| formula | space group | case | measured | functional | remark | result |
|---|---|---|---|---|---|---|
| rhombohedral Ba$_{2}$CoAu | #160 | - | - | PET-OMat-S (machine-learned potential) | without LO-TO splitting | top zone-centre optical mode 151 cm⁻¹ |
| orthorhombic MnCr$_{2}$Co$_{5}$ | #65 | - | - | SevenNet-0 (machine-learned potential) | without LO-TO splitting | top zone-centre optical mode 251 cm⁻¹ |
| 1T-PtS$_{2}$ | - | +2.25% shear strain between [11-20] and [0001] | - | optB88-vdW | - | strain energy per atom 0.757 meV/atom; shear component of the stress tensor 0.563 GPa |
| monoclinic Si$_{2}$H$_{2}$Cl$_{4}$ | #14 | - | - | HISS | - | calculated bandgap energy 6.44 eV |
| NiAgCuAl | Pmmm | +2% biaxial strain in the (001) plane | - | r²SCAN | - | average volume per atom 13.4 A^3/atom |
| rhombohedral Sc$_{2}$STe$_{2}$ | #166 | - | - | SCAN | doubtful: the gap is so narrow that the bands may be crossed or inverted | calculated bandgap energy 0.12 eV |
| Pd3Sn | Fm-3m | on the lattice of Ni3Sn | - | HSE | - | calculated bandgap energy 0.00 eV |
| tetragonal Fe$_{5}$B$_{2}$Si | #140 | at 12 GPa | Fe5B2Si (I4/mcm) at ambient pressure: band gap = 0 eV (metallic, no gap) | PBEsol+DMFT | - | calculated bandgap energy 0.00 eV |
| trigonal LaScAl$_{2}$O$_{6}$ | #164 | - | - | MACE-MPA-0 (machine-learned potential) | - | heat of formation -3.25 eV/atom |
| cubic FeNbF$_{6}$ | #225 | - | - | rVV10 | - | elastic stiffness c44 11.74 GPa; highest spin magnetic moment among all atomic sites 3.473 Bohr magnetons; polycrystalline Poisson's ratio ν (Hill average) 0.369; polycrystalline P-wave velocity 5.835 km/s; transverse acoustic velocity v$_{T}$ in polycrystalline form 2.661 km/s; Debye temperature (elastic) 350.3 K |
| cubic PtSbS | #198 | at 2 GPa | PtSbS (P213) at ambient pressure: band gap = 0 eV (a metal, no gap) | GGA-PBEsol | - | calculated bandgap energy 0.00 eV |
| rhombohedral InGa$_{3}$Al$_{3}$Sb$_{7}$ | #160 | - | - | r²SCAN | - | crystallographic density D$_{x}$ 4.973 g/cm3; average nearest-neighbor distance ⟨d$_{NN}$⟩ 2.674 angstrom; unit cell dimension a 4.392 angstrom; lattice parameter c 75.40 angstrom; average Sb-site bond length (4 nearest neighbors) 2.691 angstrom |
| monoclinic Hg$_{2}$SnBi$_{5}$ | #8 | - | - | BEEF-vdW | doubtful: it includes the strain energy of another functional's geometry | heat of formation 0.18 eV/atom |
| hexagonal ZnZrPd$_{2}$ | #194 | on the lattice of MgZrPd2 | - | PBEsol+DMFT | - | maximum dynamically screened moment of a d shell in the paramagnetic state 0.006 Bohr magnetons; instantaneous d-shell moment (maximum over sites) 0.705 Bohr magnetons; QP mass enhancement 1.005 |
| Zn8SeTe7 | Pmm2 | +3.6% shear strain between [100] and [001] | - | TPSSh | - | calculated bandgap energy 1.69 eV |
| rhombohedral V$_{6}$GaN | #148 | - | - | MACE-MPA-0 (machine-learned potential) | - | heat of formation -0.38 eV/atom |